r²SCAN+rVV10 run on Na2HI in P4/nmm, tetragonal finished: self-trapping energy EST of a hole = 0.77 eV, depth of the in-gap state of the self-trapped hole = 4.21 eV
r²SCAN+rVV10 run on Na7BiS2 in I4_1md, tetragonal finished: computed E_gap = 1.2 eV
r2SCAN run on RbBaHfTaO6 in Cmcm, orthorhombic finished: area-weighted mean surface energy from the Wulff construction = 0.37 J/m^2, area fraction of the dominant facet family in the Wulff shape = 73 %, degree of flatness of the equilibrium particle shape = 4.95, equilibrium crystal shape (ECS) elongation = 1.06, equilibrium crystal shape (ECS) sphericity Ψ = 0.60, ΔEf (5 nm particle) = -3.157 eV atom⁻¹
r2SCAN run on Li2AgIn4Rh5F30 in P-3, trigonal finished: E_form = -2.3 eV atom⁻¹
r2SCAN run on Zn24Se6S17 in I-4m2, tetragonal, (101) surface plane finished: specific surface energy = 0.5 J/m^2
PBEsol run on LiZn4AlSi6S6 in Cmc2_1, orthorhombic finished: E_form = -0.6 eV atom⁻¹
the study of a defect (r²SCAN, against HSE06's band edges) run on NiPd3S4 in P4_2/m, tetragonal, hydrogen at an interstitial site finished: defect formation energy E_f (EF at midgap, most favorable chemical potentials) = 0.56 eV
r2SCAN run on CuAu5 in Imm2, orthorhombic finished: density ρ = 16.98 g cm⁻³, energy relative to competing phases = 53 meV per atom, E_coh per atom = 3.47 eV atom⁻¹, total DOS at the Fermi energy = 0.28 per eV per atom
r²SCAN, against HSE06's band edges run on Y12O12(CN2)4TeSe in P2/m, monoclinic, hydrogen at an interstitial site finished: donor transition level below the conduction band minimum = 2.10 eV, EA − EV = 0.12 eV, deepest defect energy level (above the VBM or below the CBM, whichever is closer) = 0.12 eV, E_f(H_i⁺, EF = E_VBM) = 1.51 eV
r2SCAN run on LiV4Zn3 in C2/m, (001) surface finished: specific surface energy = 1.1 J/m^2
r²SCAN+rVV10 run on CaCrO4 in I41/amd finished: bulk modulus = 85 GPa; vs expt.: bulk modulus = 103.7 GPa
r²SCAN+rVV10 run on copper bismuthate in Pbam, orthorhombic finished: mean atomic volume = 16 Å3/atom; vs expt.: Bi2CuO4 (P4/ncc): volume = 14.96 Å³/atom (30 K, diffraction)